When a hafnium atom occupying a tantalum lattice site (HfTa) in tantalum arsenide (TaAs) (I41md) (1 in 18) is calculated with PET-MAD-S 1.6 (machine-learned potential), the ΔE_sub is -0.89 eV.
When a gold atom occupying a cobalt lattice site (AuCo) (6-fold site) in Hf4Co7Si6 (Im-3m) (1 in 14) is calculated with HSE, the average DOS within approximately ±0.4 eV of the Fermi level is 0.387 states/eV per atom.
We ran HSE06+D3(BJ) on a 2D form of Nb2Sn3S10 (C2/m) (2 layers) and found that its electron affinity (EA) is 5.54 eV.
We ran GGA-PBEsol on TlCuBiCl6 (C2) and found that its bulk modulus K is 14 GPa.
When the (001) surface plane of Cu2In (Cmcm) (8.5 Å film) is calculated with GGA-PBEsol, the average DOS within approximately ±0.2 eV of the Fermi level is 0.386 states/eV per atom.
When an indium atom occupying a silicon lattice site (InSi) in HP3-silicon disulfide (1 in 16) is calculated with r2SCAN+D4, the ΔE_sub is 1.89 eV.
When cadmium pyrotantalate (Cd2Ta2O7) (C2/m) is calculated with SOGGA11-X, the photon energy at which the absorption coefficient reaches 10 μm⁻¹ is 7.253 eV, the optical reflectance for 589 nm light is 7.899 %, the refractive index at 589 nm is 1.782, the absorption index k at 589 nm is 0.000, the refractive index at 193 nm is 2.090 and the absorption index k at 193 nm is 0.000.
When a neutral palladium vacancy (VPd) in Mg4Pd3 (R-3) (28-atom cell) is calculated with DFT-LDA (remark: doubtful), the average DOS within approximately ±0.4 eV of the Fermi level is 0.392 states/eV per atom.
When Mn5Ge (Cmmm) is calculated with GGA-PBEsol (remark: doubtful), the lowest optical phonon frequency at Γ (imaginary shown as negative) is 183.4 1/cm.
We ran GGA-PBEsol on a neutral O vacancy (next to 2 Hf and 1 Ti) in HfTi2SiO8 (P2/m) (48-atom cell) (remark: doubtful: the moment doesn't fit the electron count, so bands are partly filled on this k-mesh) and found that its total spin magnetic moment of the cell is 0.731 Bohr magnetons and its highest spin moment of any atom is 0.048 Bohr magnetons.
We ran GGA-PBEsol on Ag6SnSb (Pmm2) and found that its average DOS within approximately ±0.4 eV of the Fermi level is 0.256 states/eV per atom and its mixing enthalpy with respect to Pmmn Ag3Sn and Pmmn Ag3Sb is -0.243 meV per atom.
When CrFe4Ir (F-43m) is calculated with r²SCAN, the average DOS within approximately ±0.4 eV of the Fermi level is 0.828 states/eV per atom, the spin polarisation near the Fermi level is 43.70 % and the highest spin moment of any atom is 3.143 Bohr magnetons.
We ran HSE on Mn2CoGe (P4/mmm) and found that its highest spin moment of any atom is 3.648 Bohr magnetons.
When Y4Al4O11 (Pm) is calculated with HSE, the calculated maximum gap around the Fermi energy is 2.981 eV and the calculated energy gap between occupied and unoccupied states is 2.860 eV.
We ran vdW-DF2 on a neutral chlorine vacancy (VCl) in Fr2LiInCl6 (Fm-3m) (30-atom cell) and found that its total spin magnetic moment of the cell is 0.990 Bohr magnetons and its highest spin moment of any atom is 0.324 Bohr magnetons.
We ran r²SCAN on a neutral magnesium vacancy (VMg) in MgY4AuZn2 (R-3m) (32-atom cell) and found that its mean outward relaxation of the nearest neighbours around the defect is -0.023 Å and its largest atomic shift in the host crystal is 0.126 Å.
When the (110) surface plane of Ga2NP (Pmc21) (15.2 Å film) is calculated with GGA-PBEsol, the calculated band gap is 0.96 eV.
We ran GGA-PBEsol on BaSr2Fe2SnO9 (P-3m1) and found that its c44 is 81.84 GPa, its maximum zone-centre phonon frequency ω_max of the modelled cell is 741.5 1/cm, its highest spin moment of any atom is 2.989 Bohr magnetons, its Voigt-Reuss-Hill Poisson ratio ν_VRH is 0.257, its v_L (polycrystal) is 6.463 km/s and its speed of sound (shear waves, polycrystal) is 3.696 km/s.
When Zr5TiIr2 (P-4m2) is calculated with r²SCAN, the density is 9.670 g/cc, the average nearest-neighbour interatomic distance is 2.720 Å, the unit cell dimension a is 5.401 Å, the unit-cell parameter c is 5.230 Å, the average distance d_avg from Ti to the 14 nearest atoms is 3.105 Å and the average distance d_avg from Zr to the 14 nearest atoms is 3.106 Å.
We ran MGGAC on a 2D form of CdI2-type calcium iodide (1 layer) and found that its electron affinity (EA) is 2.51 eV.
We ran r²SCAN on the (311) surface plane of cuprite (cuprous oxide) (5.1 Å film) and found that its electron affinity (EA) is 4.41 eV. Experiment gives Cu2O (cuprite, Pn-3m) an electron affinity of 3.2 eV.
We ran PET-OMat-S (machine-learned potential) on BaCaCoN2 (C2/m) and found that its VRH shear modulus G is 27.98 GPa, its Hill-averaged Young's modulus is 71.98 GPa, its Voigt-Reuss-Hill Poisson ratio ν_VRH is 0.286, its v_L (polycrystal) is 4.540 km/s, its speed of sound (shear waves, polycrystal) is 2.485 km/s and its Debye temperature from elastic constants is 307.2 K.
We ran HSE on the (100) surface of Cs2TeCl4Br2 (I4/mmm) (7.5 Å film) and found that its average nearest-neighbour interatomic distance is 2.821 Å, its slab thickness between the outermost nuclei is 7.296 Å and its shortest nearest-neighbor distance is 2.486 Å.
When the (010) surface plane of RbAgH2Br4 (I222) (8.1 Å film) is calculated with GGA-PBEsol (remark: doubtful: the cells may differ in a second way, such as a distortion that only some of them made, so their differences needn't come from the stated change), the surface formation energy is 0.06 J m-2.